* monoclinic SiBr2F2 (C2/c): r2SCAN+rVV10 total magnetic moment per atom 0.00 μ_B/atom
* BaSn3O4 (P-62c): HSE06 theoretical minimum direct band gap 2.58 eV, theoretical electronic band gap Eg with SOC included 2.57 eV, density 5.92 g/cm3, energy relative to competing phases 34 meV atom⁻¹
* cubic YLa3O6 (Ia-3): r2SCAN, without spin-orbit coupling, over all directions me* 0.69 m₀
* trigonal ZnGeTeO6 (P312): r2SCAN enthalpy of formation -1.45 eV/atom
* ZrNi4Pd (F-43m): r2SCAN bulk elastic modulus 201 GPa
* tetragonal In2CuSc (I4/mmm): RPA on RPBE's orbitals, for r2SCAN+rVV10's lowest face E_surf (RPA) 1.10 J m⁻²
* tetragonal HfY4N5 (I4/m): r2SCAN+rVV10 bulk elastic modulus 193 GPa
* Bi3SbSe6 (R3m): r2SCAN+rVV10 density 7.09 g/cm3, energy relative to competing phases 8 meV atom⁻¹, energy of cohesion 3.06 eV/atom
* rhombohedral AlPd2Li2 (R-3m): r2SCAN+rVV10 modulus of rigidity (G) 36 GPa, Young's modulus of elasticity 95 GPa
* La5GaSn2 (I4/mcm): r2SCAN+rVV10 (remark: the magnetic order is undecided) highest magnetic moment on any atom 0.34 μ_B, magnetization 0.12 T, magnitude of the spin polarization at the Fermi level 47 %
* tetragonal Zr2N (P42/mnm), neutral nitrogen monovacancy: r2SCAN total magnetic moment difference (cell with one vacancy minus perfect cell) 0.00 μ_B
* tetragonal silver orthosilicate (Ag4SiO4) (P42/n): HSE06 theoretical band gap 1.98 eV
* Cu3In2GaSe6 (C2), Ni on Cu's site: the study of a defect (r2SCAN, against HSE06's band edges) defect formation energy at mid-gap under the most favorable growth conditions 0.34 eV
* orthorhombic RhFe14Mn (Cmmm): r2SCAN cell volume per atom 12.2 Å^3/atom
* tetragonal HgCuAgSiSe4 (I-4), chlorine interstitial defect: the study of a defect (r2SCAN, against HSE06's band edges) defect formation energy at mid-gap under the most favorable growth conditions 2.19 eV, midgap interstitial formation energy E_form relative to the elemental phase 0.54 eV
* Y5Si4 (Pnma), (100) surface: r2SCAN specific surface energy 1.07 J m⁻²
* tetragonal ditantalum boride (Ta2B) (I4/m), (111) surface: r2SCAN specific surface energy 3.40 J m⁻²
* Cd4ZnO5 (R3m): r2SCAN modulus of rigidity (G) 17 GPa, Young's modulus of elasticity 49 GPa
* orthorhombic GaRh3Mg3 (Cmmm): LDA modulus of rigidity (G) 60 GPa, Young's modulus of elasticity 154 GPa
* Ni13Ir3 (Amm2): r2SCAN density 12.21 g/cm3, energy relative to competing phases 27 meV atom⁻¹, energy of cohesion 5.10 eV/atom, total DOS at the Fermi energy 1.18 per eV per atom
* Mn2O(PO4) (C2/c): r2SCAN+U highest magnetic moment on any atom 4.22 μ_B, magnetization 0.00 T, min(E_non-FM) − EFM -32 meV per magnetic atom
* Nb4N5 (I4/m): r2SCAN+rVV10, from the elastic constants vL (polycrystal) 8.51 km/s, polycrystalline transverse sound velocity 4.89 km/s, Debye temperature θD calculated from elastic constants 716 K
* Sc3VO6 (Ia-3): r2SCAN+U theoretical band gap 1.76 eV
* trigonal GaMn3V2(11-20) (P-3m1): r2SCAN (remark: on (11−20), O next to V, H to Mn and V) energy barrier for H2O dissociation from the molecularly adsorbed state (r²SCAN) 0.45 eV, transition-state (TS) energy for H2O splitting at the r2SCAN level -0.324 eV
* tetragonal B16As8P7N(101) (I-4): r2SCAN (remark: may be polar) specific surface energy 2.00 J m⁻²
* tetragonal Ga2ZnGeN4 (I-42m): HSE06+D3 total magnetic moment per atom 0.00 μ_B/atom
* tetragonal Zn7Rh2Ba3 (I4/mmm): r2SCAN cell volume per atom 26.3 Å^3/atom
* Sr7CaCr8O32 (P1): r2SCAN enthalpy of formation -2.54 eV/atom
* triclinic VZr6Y17O36 (P1): r2SCAN (remark: the magnetic order is undecided) highest magnetic moment on any atom 2.23 μ_B, magnetization 0.03 T, min(E_non-FM) − EFM 0.0 meV per magnetic atom
* KBa8Ag7Te8F8 (I-4m2), (102) surface: r2SCAN+rVV10 (remark: may be polar) specific surface energy 0.53 J m⁻²
* orthorhombic Eu3LiO4 (Pnma): r2SCAN theoretical band gap 0.00 eV
* wolframite-type magnesium tungstate (P2/c): DD-r2SCANH with spin-orbit coupling theoretical band gap 5.86 eV [lab value: band gap = 4.06 eV (wolframite, monoclinic)]